First-principles data

Measurements on In0.75Ga0.25P (P63mc) find a band gap of 1.6 eV (nanostructure, 10 K, photoluminescence assigned to band-to-band emission).
Q: What does GLLB-SC give for GaIn3P4 (space group No. 215)?
A: The computed band gap is 1.40 eV.